Compound, Space group, Case, Functional, Result, experiment
TaWPS, "Pmm2, #25", spin-orbit: if heavy, "the Boltzmann equation for a metal (r²SCAN, scaled by Ziman's formula, with PBEsol's spin-orbit correction)", "phonon-limited resistivity at 77 K by Ziman's formula in r2SCAN, with any correction for spin-orbit coupling 3.31 μΩ cm", -
ZrTa2C2, "Immm, #71", -, "the bands' velocities (r²SCAN, with PBEsol's spin-orbit correction)", "plasma energy in r2SCAN, with any correction for spin-orbit coupling 4.13 eV", -
La2HfO2N2, "Pbam, #55", -, r²SCAN, formation energy -2.61 eV per atom, -
Sn4Ge3Si, P-43m, -, r²SCAN, density 5.27 g/cm³; cohesive energy 3.61 eV/atom; states at Fermi level 0.002 per eV per atom, -
K3TlF6, "P21/c, #14", -, r²SCAN+rVV10, volume 17.9 Å³ per atom, K3TlF6 (Fd-3): volume 17.80 Å³/atom (diffraction)
B4 zinc(II) oxide, -, -, r²SCAN, "electronic permittivity 4.37; lowest optical vibration at Γ 92 cm⁻¹; highest vibration at Γ, with the longitudinal shift 566 cm⁻¹", electronic permittivity 3.73
K8SnBi4, "Fd-3m, #227", -, r²SCAN+rVV10, volume 43.2 Å³ per atom, -
RbNbO3, R3m, -, DD-r²SCANH with spin-orbit coupling, computed band gap 4.72 eV, -
PtAsP, P213, "temperature: 600, bands: hse06, doping: 21", "Boltzmann transport at a constant relaxation time (r²SCAN's bands fitted to HSE06's, with spin-orbit coupling)", Seebeck coefficient with 10²¹ holes per cm³ at 600 K from the bands alone 78 μV/K; conductivity mass with 10²¹ holes per cm³ at 600 K 0.31 mₑ; complexity factor with 10²¹ holes per cm³ at 600 K 9.3; peak power factor with holes at 600 K for 10 fs 69.6 μW/(cm K²); peak power factor with holes at 600 K for 10 fs along the best axis 69.6 μW/(cm K²); ratio of the best axis's peak power factor with holes at 600 K to the worst axis's at that doping 1.0, -
Ir3Ge, I4/mcm, -, "Meep, on r²SCAN", contrast of the mask's dense lines 94.6 %; mask's difference in best focus between two pitches 7.2 nm, -
hafnium dioxide (HfO2), "P21/c, #14", "temperature: 300, grain: 20", "Boltzmann equation in PET-MAD, on a structure that the potential relaxed and DFT didn't", mean lattice thermal conductivity in grains of 20 nm at 300 K by the Boltzmann equation in a learned potential 5.41 W/(m K), -
Zr5NbN6, "C2/m, #12", -, r²SCAN, net magnetic moment 0.00 μB per atom, -